DFT results

- CuCr4AlTe8 (F-43m), +1.2% uniaxial strain along [110]: MACE-MPA-0 (machine-learned potential) mean atomic volume 27 Å3/atom
- NaAlTe2 (I4/mcm), +4.5% uniaxial strain along [100], other dimensions held: PBE+D4 m<sub>e</sub>* 0.29 mₑ
- InGaAl8P10 (Cm): GGA-PBE mean bond length between the P site and its 4 nearest neighbours 2.404 Å
- hexagonal barium zirconium selenide: GGA-PBEsol (remark: doubtful: it includes the strain energy of another functional's geometry) E<sub>f</sub> -1.6 eV per atom
- Ni<sub>6</sub>PtFe (No. 63): GGA-PBEsol longest center-to-vertex distance in the Fe coordination polyhedron 2.515 Å
- WN (tungsten mononitride) (No. 187), using the TaN cell parameters: GGA-PBEsol N(E) within ~0.2 eV of E<sub>F</sub> 0.518 states/eV per atom, ⟨v<sub>F</sub>⟩ 6.889 10⁵ m/s, arithmetic mean of the Voigt and Reuss shear moduli 139.7 GPa, Hill-averaged Young's modulus 365.7 GPa, second-order elastic constant C<sub>11</sub> 544.5 GPa, second-order elastic constant C<sub>12</sub> 144.7 GPa [lab value: unstrained WN (phase not stated): Young's modulus = 390 GPa (single crystal)]
- Ni<sub>3</sub>RuSi<sub>8</sub> (No. 65): GFN1-xTB (tight binding) (remark: without LO-TO splitting) highest phonon wavenumber at q = 0 (without LO–TO splitting) 306 cm⁻¹
- AlTi<sub>4</sub>SiC<sub>2</sub> (No. 6), pressurized to 5 GPa: GGA-PBEsol longest center-to-vertex distance in the C coordination polyhedron 2.077 Å, volumetric strain -2.965 %
- Zr<sub>3</sub>CN<sub>2</sub> (No. 12), C2/m ordering, 44% unlike pairs: GGA-PBEsol E<sub>f</sub> -1.7 eV per atom
- CuCo<sub>2</sub> (No. 140): GGA-PBEsol N(E) within ~0.2 eV of E<sub>F</sub> 1.116 states/eV per atom, spin polarization P close to the Fermi level -70.46 %, maximum local spin moment 1.647 μ_B
- Ni<sub>6</sub>CoMn (No. 123): LDA mean atomic volume 10 Å3/atom
- δ-tungsten carbide: GGA-PBEsol mean atomic volume 10 Å3/atom [lab value: volume = 10.32 Å³/atom (diffraction)]
- Ga<sub>2</sub>PtRh (No. 123): SevenNet-l3i5 (machine-learned potential) lowest optical phonon frequency at Γ (imaginary shown as negative) 48.71 cm⁻¹
- Cu2ZnGeTe4 (I-42m): r²SCAN E<sub>f</sub> -0.2 eV per atom
- AlRuLa<sub>2</sub>O<sub>6</sub> (No. 87): MACE-MPA-0 (machine-learned potential) (remark: without LO-TO splitting) highest phonon wavenumber at q = 0 (without LO–TO splitting) 631 cm⁻¹
- Co<sub>7</sub>Ir<sub>3</sub> (No. 156): GGA-PBEsol mean atomic volume 12 Å3/atom
- VScSr<sub>3</sub>O<sub>6</sub> (No. 15): PBE+U a-axis lattice constant 9.304 Å, cell length b 9.891 Å, c lattice constant 6.768 Å, interaxial angle β in the conventional cell 94.40 deg
- VNiF (R3m): GGA-PBE computed band gap E<sub>g</sub> 0.0 eV
- NbMoTe<sub>4</sub>, freestanding sheet, using the MoReTe<sub>4</sub> cell parameters: GGA-PBEsol N(E) within ~0.2 eV of E<sub>F</sub> 0.783 states/eV per atom
- ReTiNb<sub>2</sub> (No. 10), under biaxial strain of +1.2% in the (001) plane: GGA-PBE mean atomic volume 17 Å3/atom
- Ti2TaAlC2 (P63/mmc), -3.6% biaxial strain in the (0001) plane, other dimensions held: GGA-PBEsol mean distance to the closest neighbouring atom 2.186 Å, d<sub>min</sub>(C–first shell) 2.037 Å, longest center-to-vertex distance in the C coordination polyhedron 2.188 Å
- Sn<sub>8</sub>AuNi (No. 21), under biaxial strain of +2.4% in the (100) plane: r²SCAN N(E) within ~0.2 eV of E<sub>F</sub> 0.396 states/eV per atom, energy difference ΔE with respect to the unstrained lattice 9.740 meV/atom, mean biaxial stress (tension positive) 2.603 GPa
- AgO<sub>4</sub>I (No. 121): HSE06+D3(BJ) computed lowest direct band-gap energy E<sub>dir</sub> 2.333 eV
- MgZnGa4N4F4 (F-43m): SevenNet-0 (machine-learned potential) K<sub>0</sub> 105 GPa
- AlInO<sub>3</sub> (No. 155): GGA-PBE a-axis lattice constant 5.238 Å, c lattice constant 13.77 Å, ρ<sub>calc</sub> 5.778 g/cm³, mean distance to the closest neighbouring atom 1.993 Å, d<sub>min</sub>(Al–first shell) 1.945 Å, longest center-to-vertex distance in the Al coordination polyhedron 2.007 Å
- VInTe<sub>4</sub> (No. 10), under biaxial strain of +2.25% in the (001) plane: PBE+D3(BJ) a-axis lattice constant 6.162 Å, cell length b 3.739 Å, c lattice constant 7.299 Å, ρ<sub>calc</sub> 6.712 g/cm³, mean distance to the closest neighbouring atom 2.728 Å, d<sub>min</sub>(Te–first shell) 2.659 Å
- SnCdS<sub>2</sub> (No. 99): LDA E<sub>f</sub> -0.3 eV per atom
- Ga2Al4PAs5 (Cm): WC computed lowest direct band-gap energy E<sub>dir</sub> 1.007 eV
- Fe<sub>3</sub>Si (triiron silicide) (No. 225): GGA-PBEsol E<sub>f</sub> -0.4 eV per atom [lab value: formation enthalpy = -93.8 kJ/mol (298 K)]
- ordered Zn<sub>0.5</sub>Cd<sub>0.5</sub>Te (No. 115), under biaxial strain of +3.6% in the (001) plane: PBE0 computed lowest direct band-gap energy E<sub>dir</sub> 2.443 eV
- AgYOS (No. 119): SevenNet-0 (machine-learned potential) lowest optical phonon frequency at Γ (imaginary shown as negative) -217.4 cm⁻¹
- ordered AlP<sub>0.25</sub>Sb<sub>0.75</sub> (No. 115), +3% shear, axes [001] and [110]: GGA-PBEsol mean distance to the closest neighbouring atom 2.563 Å, d<sub>min</sub>(P–first shell) 2.446 Å, longest center-to-vertex distance in the P coordination polyhedron 2.464 Å